At the r²SCAN level, tetragonal Tm₂MgGe₂ (P4/mbm, no. 127) shows an imaginary dielectric function ε2 (interband only) at 0.5 eV of 16, an imaginary dielectric function ε2 (interband only) at 0.75 eV of 20, an imaginary dielectric function ε2 (interband only) at 1 eV of 19, an imaginary dielectric function ε2 (interband only) at 1.25 eV of 14, an imaginary dielectric function ε2 (interband only) at 1.5 eV of 15 and an imaginary dielectric function ε2 (interband only) at 2 eV of 19.
At the r²SCAN level, face-centered cubic gold (remark: metallic, and in good metals electrons carry most of the heat) shows an electronic thermal conductivity from the Wiedemann–Franz law at room temperature of 250 W/(m K), a bulk-to-shear modulus ratio of 8.33, a longitudinal speed of sound of 3.10 km/s, a transverse elastic wave velocity vt of 1.00 km/s, a Debye velocity of 1.13 km/s, a Debye temperature of 130 K and a κL,min of 0.42 W/(m K). Experimentally, Au (Fm-3m) has a longitudinal speed of sound of 3.25 km/s, a transverse speed of sound of 1200 m/s (293 K, hard-drawn), a mean speed of sound of 1.362 km/s (Debye average of CRC Handbook measured speeds) and a Debye temperature of 165 K (compiled low-temperature limit).
According to r²SCAN, BaCaAu3 (Cmcm) has an Au–Au nearest-neighbor distance of 2.80 angstrom, a dNN(Ca–Au) of 3.03 angstrom and a dNN(Ba–Au) of 3.39 angstrom.
At the r²SCAN level, orthorhombic YSi₃ (Cmcm, no. 63) shows a formation energy from the elements of -0.34 eV per atom.
At the r²SCAN level, orthorhombic K₂CdO₂ (Pbcn, no. 60) shows a density-of-states mass of conduction electrons of 0.42 m0, an effective density of states at the conduction band edge at room temperature of 6.8e+18 per cm³, a spacing of the two lowest CBs of 1.34 eV, a hole effective mass of 7.3 m0, a m*_DOS,h of 12 m0 and a NV (300 K) of 1e+21 per cm³.
At the r²SCAN level, orthorhombic PtGeSe (Pca2₁, no. 29) shows a splitting of the top two valence bands of 0.14 eV.
At the r²SCAN level, orthorhombic Mg₃Ga₂Al (Ibam, no. 72) shows an elastic modulus c11 of 94.2 GPa, an elastic modulus c12 of 35.5 GPa, an elastic modulus c13 of 35.4 GPa, an elastic modulus c22 of 118 GPa, an elastic modulus c23 of 31.6 GPa and an elastic modulus c33 of 86.1 GPa.
At the r²SCAN level, hexagonal Gd₃Mg₃TlIn₂ (P6̄2m, no. 189) shows an absolute value of eQV_zz/h at the indium nucleus of 161 MHz and a highest NQR transition frequency for In of 26.8 MHz.
According to r²SCAN, rhombohedral K₂TlYF₆ (R3, no. 146) has a density-of-states mass of conduction electrons of 1.2 m0, an effective density of states at the conduction band edge at room temperature of 3.5e+19 per cm³, a spacing of the two lowest CBs of 1.01 eV, a hole effective mass of 3.2 m0, a m*_DOS,h of 6.2 m0 and a NV (300 K) of 3.9e+20 per cm³.
According to r2SCAN shifted to the HSE06 gap, BaBi2Al4O12 (I4/m) has a n∞ of 1.96, an ε_inf of 3.82, a real part of the complex refractive index at 589 nm of 2.01, a birefringence in the long-wavelength limit of 0.042, a Δn at 589 nm of 0.036 and a V-number of 22.
At the r²SCAN level, tetragonal La₂MnAgAs₂O₂ (P4̄m2, no. 115) shows a G of 35.8 GPa, an elastic modulus of 92.5 GPa, a Poisson ratio of 0.29, a density ρ of 6.59 g/cm³, a bulk modulus of elasticity of 71.9 GPa and a universal elastic anisotropy index of 0.61.
At the r²SCAN level, tetragonal SrPd₂As₂ (I4/mmm, no. 139) shows a volume of 20.9 Å³ per atom.
At the r²SCAN level, tetragonal LaRh₂SnP (P4/nmm, no. 129) shows a formation energy from the elements of -1.03 eV per atom.
According to r²SCAN, tetragonal Zr₂Cu₂In (P4₂/mnm, no. 136) has a volume of 17.8 Å³ per atom.
At the r2SCAN+rVV10 level, orthorhombic Ba₃Bi₂O (Cmcm, no. 63) shows an elastic modulus c11 of 46.2 GPa, an elastic modulus c12 of 28.2 GPa, an elastic modulus c13 of 16.2 GPa, an elastic modulus c22 of 75.2 GPa, an elastic modulus c23 of 19.5 GPa and an elastic modulus c33 of 56.5 GPa.
At the HSE06 level, orthorhombic lead chloride iodide (Pnma, no. 62) shows a theoretical Eg of 3.54 eV.
According to HSE06, TlSr2NdCu2O7 (Pmm2) (remark: 4f levels left out) has a theoretical Eg of 2.31 eV.
According to r2SCAN+rVV10 shifted to the HSE06 gap, orthorhombic NaAgSnBr₄ (Imma, no. 74) has a lowest photon energy with direct absorption coefficient α_dir ≥ 1 μm⁻¹ of 3.25 eV, a theoretical offset of the absorption onset above the band gap of 0.16 eV, a lowest photon energy with direct absorption coefficient α_dir ≥ 10 μm⁻¹ of 3.69 eV, an α_dir(589 nm) of 0.00 per μm and a maximum theoretical PV efficiency for a 0.5-micrometer-thick absorber (direct absorption only) of 2.4 %.
According to r²SCAN, tetragonal V₂Ru₃In (P4/mmm, no. 123) has a Curie temperature of 127 K, a mean-field estimate of the ordering temperature of 157 K, a TCW of 157 K and a spin wave (SW) bandwidth WSW of 298 meV.
According to r2SCAN+rVV10, KNaPbS2 (C2/m) has a dNN(Na–S) of 2.60 angstrom, a dNN(Pb–S) of 2.72 angstrom and a dNN(K–S) of 3.04 angstrom.
According to r2SCAN+rVV10, monoclinic C₈H₈O₁₄P₂Sn₄ (P2₁/c, no. 14) has an elastic modulus c44 of 16.5 GPa, an elastic modulus c55 of 12.7 GPa, an elastic modulus c66 of 15.9 GPa, an elastic modulus c15 of 4.7 GPa, an elastic modulus c25 of 3.5 GPa and an elastic modulus c35 of 2.1 GPa.
At the r2SCAN+U shifted to the HSE06 gap level, monoclinic Li₄AlCr₃O₈ (P2/m, no. 10) shows a lowest photon energy with direct absorption coefficient α_dir ≥ 1 μm⁻¹ of 5.27 eV, a theoretical offset of the absorption onset above the band gap of 0.11 eV, a lowest photon energy with direct absorption coefficient α_dir ≥ 10 μm⁻¹ of 5.59 eV, an α_dir(589 nm) of 0.00 per μm and a maximum theoretical PV efficiency for a 0.5-micrometer-thick absorber (direct absorption only) of 0.0 %.
According to r2SCAN+rVV10, monoclinic K₂LaYS₄ (P2/m, no. 10) has an electron occupation of the 3p subshell per sulfur atom of 4.9 and an occupied S 3p band center relative to the valence band maximum of -1.19 eV.
According to r²SCAN, tetragonal K₂CaMgF₆ (P4/mmm, no. 123) has an electron occupation of the 3p subshell per potassium atom of 6.0, an occupied K 3p band center relative to the valence band maximum of -9.98 eV, an electron occupation of the 2p subshell per fluorine atom of 5.8 and an occupied F 2p band center relative to the valence band maximum of -1.18 eV.